* Zn3P2 (Pn-3m), at 8 GPa: PET-OMAD-S (machine-learned potential) cell volume per atom 16 A^3/atom; vs expt.: Zn3P2 (P42/nmc) at ambient pressure: volume 18.59 Å³/atom (diffraction)
* S₂W (P6₃/mmc, #194), same cell size and shape as WSe₂: LDA (VWN) calculated band gap Eg 0.6 eV; vs expt.: unstrained S2W (2H, P63/mmc): band gap 1.3 eV (indirect)
* O₄RuV (Cmmm, #65), [001] axis strained uniaxially by +2.4%: vdW-DF-cx DOS at EF 0.701 states/eV per atom, energy relative to the unstrained structure 4.351 meV atom⁻¹, uniaxial stress (+ tensile, − compressive) 5.017 GPa
* GeS (P6₃mc, #186): rev-vdW-DF2 structural energy difference relative to the Pnma form 202.6 meV atom⁻¹
* CuSbF4 (Cmmm): GGA-PBE (remark: doubtful) density of states within about 0.2 eV of the Fermi energy 0.341 states/eV per atom
* B20 CoGe (P2₁3, #198): LDA incompressibility 187 GPa
* Al₁₀MoW (P312, #149): GGA-PBE lattice parameter a 4.910 Å, cell parameter along the c axis 8.882 Å, D_calc 4.921 g/cm3, average nearest-neighbor distance 2.753 Å, shortest W–neighbor distance in the first coordination shell 2.754 Å, maximum distance from W to its first-shell neighbors 2.835 Å
* Pb₅SSe₄ (I4/mmm, #139), -2.25% equibiaxial strain in (110), other strain components zero: GGA-PBE energy relative to the unstrained structure 13.52 meV atom⁻¹, mean in-plane normal stress in the tension-positive convention -3.456 GPa
* Ge₂SiSn (P4̄m2, #115), [100] axis strained uniaxially by -1%: GGA-PBE energy relative to the unstrained structure 0.781 meV atom⁻¹, uniaxial stress (+ tensile, − compressive) -0.988 GPa
* Fe₂MnNi₆Pd₃ (Pmm2, #25): MACE-MPA-0 (machine-learned potential) formation energy from the elements -0.1 eV per atom
* LiFePO4 (Pnma), -3% biaxial strain in the (001) plane, other dimensions held: GGA-PBEsol (remark: not the ground state) maximum spin magnetic moment on a single atom 3.566 μ_B, energy relative to the unstrained structure 16.05 meV atom⁻¹, mean in-plane normal stress in the tension-positive convention -8.314 GPa; vs expt.: unstrained LiFePO4 (olivine, Pnma): ordered moment 3.93 μB (single crystal, for Fe, 10 K, single-crystal neutron diffraction)
* InGa2Sb3 (P3m1): GGA-PBEsol lattice parameter a 4.420 Å, cell parameter along the c axis 10.85 Å, D_calc 5.603 g/cm3, average nearest-neighbor distance 2.674 Å
* BaCr₂O₅ (C2/m, #12): PBE+U magnetic moment per atom 0.5 Bohr magnetons per atom
* O₂RuS₂Sr₂ (I4/mmm, #139), -1.5% (110) biaxial strain: GGA-PBEsol magnetic moment per atom 0.2 Bohr magnetons per atom
* CuPt-ordered AsGa₂P, same cell size and shape as Al₂PAs: GGA-PBE average nearest-neighbor distance 2.408 Å, avg. NN distance at the Ga site (4 neighbors) 2.432 Å
* Ag₂AuIn (P3m1, #156): GGA-PBE (remark: doubtful) DOS at EF 0.267 states/eV per atom, Fermi-surface average of vF 9.176 10⁵ m/s